{"compound": "monoclinic Ag₂CdSiS₄", "space_group": "Pc", "method": "the study of doping limits (r²SCAN, against HSE06's band edges)", "p-type Fermi-level pinning energy above the valence-band maximum [eV]": 0.45, "depth of the n-type pinning level below the bottom of the conduction band [eV]": 0.90, "minimum of the electron and hole doping limits [eV]": 0.45}
{"compound": "trigonal Sr₃Ga₃Ge₂SbO₁₄", "space_group": "P321", "method": "DFT (r2SCAN)", "E_form [eV per atom]": -2.37}
{"compound": "triclinic Tl₄Sn₅S₁₂", "space_group": "P1̄", "measured": "volume = 25.54 Å³/atom (293 K, diffraction)", "method": "r²SCAN+rVV10", "mean atomic volume [Å³ per atom]": 25.5}
{"compound": "triclinic Cs₂HgSiTe₄", "space_group": "P1̄", "method": "r²SCAN+rVV10", "E_form [eV per atom]": -0.67}